DFT results

Crystal & Space group & Case & measured & Method & Remark & Result \\
\hline
Ba2Mg2AsSbF2 & P4mm & - & - & r2SCAN & - & theoretical Eg 1.53 eV \\
strontium palladium arsenide (Sr2Pd4As3) & I-4m2 & at 2 GPa & - & r2SCAN & - & near-Fermi-level density of states (DOS, window half-width ≈ 0.2 eV) 0.403 states/eV per atom \\
Ta2Ru intermetallic & C2/m & -2.4% uniaxial strain along [100] & - & PBEsol & - & cell volume per atom 16.1 Å³/atom \\
Ti3Pd2PtIn3 & P-62m & - & - & PBEsol & - & near-Fermi-level density of states (DOS, window half-width ≈ 0.2 eV) 0.690 states/eV per atom; spin polarisation in the vicinity of the Fermi level -12.68 %; maximum site-projected spin moment 0.313 μB \\
gallium monosulfide (GaS) & R-3m & +2% biaxial strain in the (10-10) plane & unstrained GaS (P63/mmc): volume 21.57 Å³/atom (diffraction) & rev-vdW-DF2 & - & cell volume per atom 22.6 Å³/atom \\
Rh3Ga intermetallic & I4/mmm & - & - & MN12-L & - & near-Fermi-level density of states (DOS, window half-width ≈ 0.2 eV) 0.471 states/eV per atom; average band velocity magnitude at EF 3.129 10⁵ m/s \\
Fe6PtPd intermetallic & Fm-3m & +1% uniaxial strain along [001] & - & WC & - & near-Fermi-level density of states (DOS, window half-width ≈ 0.2 eV) 1.052 states/eV per atom; spin polarisation in the vicinity of the Fermi level -67.10 %; maximum site-projected spin moment 2.697 μB; strain energy Es 0.215 meV/atom; tension-positive uniaxial stress 0.549 GPa \\
tin zinc sulfide (Sn2Zn5S7) & R3m & - & - & r2SCAN & - & cell volume per atom 22.5 Å³/atom \\
Hf2W7 intermetallic & P-3m1 & - & - & PET-OMat-S (machine-learned potential) & - & formation energy per atom 0.02 eV/atom \\
Nb2NiAl3 intermetallic & P6_3/mmc & - & - & MACE-MPA-0 (machine-learned potential) & - & formation energy per atom -0.52 eV/atom \\
Ba4N2S & Fd-3m & - & - & r2SCAN & - & formation energy per atom -1.05 eV/atom \\
Pb2HgO2Cl2 & C2/m & - & - & LDA & - & median of the energy distribution of optical transitions 5.823 eV \\
HfTi2GeO8 & Cmmm & - & - & MACE-MPA-0 (machine-learned potential) & - & cell volume per atom 10.9 Å³/atom \\
MgZnSiAl2 & I4mm & - & - & PBEsol & - & cell volume per atom 17.6 Å³/atom \\
lanthanum scandium lutetium oxide (La2ScLuO6) & Pm & - & - & r2SCAN & doubtful & hole effective mass (harmonic mean over directions) 2.752 m0 \\
WPt4Cu3 intermetallic & I4/mmm & - & - & PET-OMat-S (machine-learned potential) & - & bulk modulus B0 203 GPa \\
MgTaRh2 intermetallic & Fm-3m & - & - & HSE06 & - & near-Fermi-level density of states (DOS, window half-width ≈ 0.2 eV) 0.515 states/eV per atom; average band velocity magnitude at EF 4.420 10⁵ m/s \\
lanthanum scandium indium nitride (La2ScInN) & P4/mmm & - & - & WC & - & cell volume per atom 23.4 Å³/atom \\
InAl3P3Sb & Pmm2 & -1% uniaxial strain along [001] & - & r2SCAN & - & strain energy Es 0.541 meV/atom; tension-positive uniaxial stress -0.719 GPa \\
beryllium cadmium sulfide (BeCd6S7) & R3 & - & - & PBEsol & - & theoretical Eg 1.34 eV \\
Pb4Rh2Au2CN & I4/mmm & - & - & PBEsol & - & minimum optical phonon frequency ω_min at the Γ point (imaginary modes negative) -101.4 1/cm \\
Sr2TiBiSe6 & R-3 & - & - & AM05 & - & near-Fermi-level density of states (DOS, window half-width ≈ 0.2 eV) 0.652 states/eV per atom \\
PtPdSn4 intermetallic & P4/mmm & - & - & PBEsol+DMFT & - & largest local d moment surviving at long times in the paramagnet 0.007 μB; largest instantaneous d-electron local moment 0.711 μB; mass enhancement factor 1.003 \\
Sr2AgO2Br & R-3m & - & - & SCAN & - & electron band mass 0.60 m0 \\
CaFeOTe & Cmcm & - & - & PBEsol & - & cell volume per atom 19.4 Å³/atom \\
gold rhodium oxide (AuRhO2) & R-3m & - & - & HSE06 & doubtful: two programs disagree under PBEsol & formation energy per atom -0.67 eV/atom \\
ZnAl4As4S & R3m & - & - & HSE06 & - & theoretical smallest direct gap 2.272 eV; hole effective mass (harmonic mean over directions) 0.327 m0 \\
Cd2SnSe3S & Cm & +1.2% uniaxial strain along [001] & - & HSE06 & - & electron band mass 0.20 m0 \\
Al3S4 & P-43m & - & - & PBEsol & - & near-Fermi-level density of states (DOS, window half-width ≈ 0.2 eV) 0.321 states/eV per atom; relative energy vs. the C2/m polymorph 79.93 meV/atom \\
magnesium mercury telluride (MgHgTe2) & Aem2 & - & - & LDA & - & formation energy per atom -0.47 eV/atom \\
magnesium mercury selenide (MgHgSe2) & Cm & - & - & r2SCAN & - & cell volume per atom 27.9 Å³/atom \\
HfFe5 intermetallic & F-43m & +2% biaxial strain in the (001) plane, other dimensions held & - & PBEsol & - & magnetic moment 1.75 μ_B/atom \\